r2SCAN predicts that hexagonal Zn6AgPd (P-6m2) has an Im ε_inter at ħω = 3 eV of 17 and an Im ε_inter at ħω = 5 eV of 4.1. r2SCAN predicts that FeNiPd (I4mm) has a net magnetic moment μ of 1.4 Bohr magnetons per atom. r2SCAN+U predicts that AgNiF3 (Cmcm) has a m_e* along b of 0.46 m0, a m_e* along c of 0.49 m0 and an electron m* (∥ a) of 0.52 m0. r2SCAN predicts that orthorhombic NpTh2BaN5 (Immm) has a calculated band gap E_g of 0.1 eV. r2SCAN predicts that Ba6RhS (R-3) has a distance between the nearest barium and rhodium atoms of 3.10 Å and a distance between the nearest barium and sulfur atoms of 3.21 Å. r2SCAN predicts that tetragonal In6ZnBa (P4/mmm) has an atomic volume of 28 Å3/atom. r2SCAN+rVV10 predicts that tetragonal InCuSe2 (I-42m) has an atomic volume of 26 Å3/atom. In experiments on InCuSe2 (I-42d), the volume is 24.30 Å³/atom (293 K, diffraction). HSE06 gives AmCmV2O8 (I-4m2) a calculated band gap E_g of 3.1 eV. HSE06 predicts that tetragonal ZrPbLi2F8 (I-4) has a calculated min. direct gap of 6.79 eV, a calculated energy gap including spin-orbit interaction of 6.44 eV and a calculated minimum direct band gap with spin-orbit coupling of 6.51 eV. r2SCAN predicts that GaAl2N3 (Cm) has an electron effective mass along a direction 22° from [100] of 0.28 m0, a m_e* along b of 0.28 m0 and a m_e* (22° from c*) of 0.29 m0. r2SCAN+rVV10 predicts that Ba3Te2 (R-3m) has a wavelength of the dip in R(λ) of 670 nm and a reflectivity at the dip of 12 %. r2SCAN gives La3Co2In3 (C2/m) a real relative permittivity (n² − k²) at 633 nm of 2.3 and an imaginary part of the dielectric constant at a wavelength of 633 nm of 22.